DFT results

PET-OMAD-S (machine-learned potential) run on InGa3Al3N7 [R3m] finished: V/N = 11.6 Å³/atom
r2SCAN run on trigonal LiRbGeF6 [No. 149] finished: crystal density = 3.341 g/cm^3, average distance from each atom to its closest neighbor = 1.940 Å, lattice parameter a = 5.132 Å, c = 6.080 Å, average distance from the Rb site to its 6 nearest neighbors = 2.786 Å
r2SCAN run on tetragonal SnCdBeSiP4 [No. 82] finished: V/N = 20.7 Å³/atom
PBEsol run on TiSi4C5 [I-4m2] (remark: doubtful) finished: average electronic part of the relative permittivity = 9.241, isotropic average of the lattice thermal conductivity tensor at 300 K = 108.9 W/m·K, phonon thermal conductivity perpendicular to the c-axis at 300 K = 140.4 W/m·K, directionally averaged lattice thermal conductivity at 300 K without isotope scattering = 121.2 W/m·K, direction-averaged n(0) = 3.040
PET-OMat-S (machine-learned potential) run on half-Heusler ScAuSn [F-43m], -2% uniaxial strain along [001] finished: V/N = 22.9 Å³/atom [lab value: unstrained ScAuSn (F-43m): volume 22.04 Å³/atom (diffraction)]
PBEsol run on hexagonal Ba3Na3AsSb2 [No. 189] finished: hole effective mass mh* harmonically averaged over directions = 0.236 m₀, G_Hill = 19.79 GPa, isotropic Young's modulus in the Voigt–Reuss–Hill (VRH) scheme = 48.64 GPa, second-order elastic constant C11 = 50.49 GPa, second-order elastic constant C12 = 16.62 GPa
PBEsol run on tetragonal Mn-Fe-Ga compound MnFeGa [No. 107] finished: magnetization M = 1.31 Bohr magnetons per atom
SevenNet-0 (machine-learned potential) run on tetragonal Re-Al-Sn compound ReAlSn [No. 107] finished: V/N = 16.6 Å³/atom
HSE06 run on tetragonal Hf-Au-In compound HfAu2In [No. 123] finished: elastic Debye temperature θD = 114.5 K
TM run on monoclinic zirconium aluminum gallium nitride (Zr6AlGa2N3) [No. 12] finished: computed band gap = 0.00 eV
SCAN+rVV10 run on orthorhombic thallium niobium oxide (Tl3NbO4) [No. 44] finished: V/N = 20.4 Å³/atom
LDA run on monoclinic TlHg2LiSe2O2 [No. 5] (remark: doubtful: it includes the strain energy of another functional's geometry) finished: ΔHf = -0.64 eV per atom
SevenNet-l3i5 (machine-learned potential) run on tetragonal Sr4Sb2O [No. 107] finished: G_Hill = 17.99 GPa, isotropic Young's modulus in the Voigt–Reuss–Hill (VRH) scheme = 46.49 GPa, second-order elastic constant C11 = 65.50 GPa, second-order elastic constant C12 = 26.81 GPa, second-order elastic constant C13 = 23.86 GPa, second-order elastic constant C33 = 56.12 GPa
r²SCAN+D3(BJ)-ATM run on ZnCdH2O2F2 [Pm] finished: lowest zone-center optical phonon frequency (negative if imaginary) = 76.47 cm^-1, average electronic part of the relative permittivity = 2.887, direction-averaged n(0) = 1.699
MS1 run on rhombohedral yttrium aluminum oxide (YAlO3) [No. 155] finished: average electron effective mass = 0.52 m₀
PBEsol run on Hf2ZnGa5 [Cmmm] finished: lattice parameter a = 5.462 Å, lattice parameter b = 8.866 Å, c = 5.455 Å, crystal density = 9.693 g/cm^3, average distance from each atom to its closest neighbor = 2.712 Å
r²SCAN+D3(BJ) run on Hf2SnSe4Te2 [C2/m] finished: ΔHf = -0.96 eV per atom
r²SCAN+rVV10 run on Au6Pd [P4/mmm] finished: computed band gap = 0.00 eV
vdW-DF-cx run on orthorhombic Ca3GeO [No. 74], (001)-plane biaxial strain: +2.25% (remark: doubtful: the gap is so narrow that the bands may be crossed or inverted) finished: computed Eg^dir = 0.015 eV [lab value: unstrained Ca3GeO (Imma): band gap 0.8 eV (powder, diffuse reflectance)]
MACE-MPA-0+D3(BJ) (machine-learned potential) run on cubic barium lanthanum bismuth oxide (Ba2LaBiO6) [No. 225] (remark: without LO-TO splitting) finished: ω_max(Γ) = 696 cm^-1
r²SCAN+D3(BJ) run on 4H-Ge, initial space group P63/mmc finished: energy relative to the diamond cubic phase = 11.72 meV per atom
HSE12s run on rhombohedral Ni-Ag compound Ni2Ag3 [No. 166] (remark: doubtful: the run may have ended in a false, metastable or unconverged electronic or spin state) finished: DOS near EF (about ±0.2 eV) = 0.412 states/eV per atom, electron spin polarization in an energy window around EF = -42.60 %, largest atomic spin magnetic moment = 1.417 μB
PBEsol run on tetragonal Al-Hf-Pd compound AlHfPd2 [No. 123] (remark: doubtful) finished: phonon-induced electrical resistivity parallel to the basal plane at 300 K = 15.77 uOhm cm, phonon resistivity ρph parallel to c at T = 300 K = 21.84 uOhm cm, electron-phonon coupling constant λ = 0.599, electron mean free path at 300 K = 6.149 nm [lab value: AlHfPd2 (Fm-3m): electron–phonon coupling constant 0.68 (polycrystal, by McMillan's formula, inverted McMillan formula from Tc and the Debye temperature)]
OFR2 run on tetragonal Zr-Zn-Al compound ZrZnAl2 [No. 123] finished: V/N = 16.5 Å³/atom
PBEsol run on tetragonal Hf-Ir-Rh compound HfIrRh2 [No. 123] finished: mean Fermi speed = 4.532 10⁵ m/s, G_Hill = 145.5 GPa, isotropic Young's modulus in the Voigt–Reuss–Hill (VRH) scheme = 369.2 GPa, second-order elastic constant C11 = 393.8 GPa, second-order elastic constant C12 = 213.5 GPa, second-order elastic constant C13 = 194.3 GPa
PBEsol run on Au3AgCu2 [P4/mmm] finished: DOS near EF (about ±0.2 eV) = 0.300 states/eV per atom, Drude plasma energy ħω_p averaged over directions = 8.179 eV, ωp (basal plane) = 8.332 eV, c-axis Drude plasma frequency = 7.865 eV, ρ0λ averaged over transport directions = 8.624 10⁻¹⁶ Ω m², ρ0λ within the basal plane = 8.024 10⁻¹⁶ Ω m²
PBEsol run on Li2LaScTe4 [P2/m] (remark: doubtful) finished: average electronic part of the relative permittivity = 9.944, direction-averaged n(0) = 3.153
MACE-MPA-0 (machine-learned potential) run on rhombohedral Ni-In-Sn compound Ni6InSn5 [No. 155] finished: G_Hill = 38.10 GPa, isotropic Young's modulus in the Voigt–Reuss–Hill (VRH) scheme = 101.2 GPa, frequency of the highest optical mode at Γ in the computed cell = 221.6 cm^-1, energy relative to the composition-weighted average of NiSn and NiIn in their P63/mmc forms = -1.581 meV per atom, Poisson's ratio (Hill) = 0.328, isotropic aggregate VP = 4.240 km s⁻¹
HSE06 run on Rb2ZnBr4 [I4/mmm] finished: ΔHf = -1.54 eV per atom
HSE06 run on rhombohedral Zn3Be2Se4Te [No. 160], (11-20)-plane biaxial strain: -3% finished: lowest zone-center optical phonon frequency (negative if imaginary) = 39.46 cm^-1
LAK run on Ca2CN2BrI [Cm] finished: V/N = 23.9 Å³/atom
SOGGA11 run on triclinic indium aluminum gallium arsenide (In2AlGa3As6) [No. 1] finished: V/N = 24.7 Å³/atom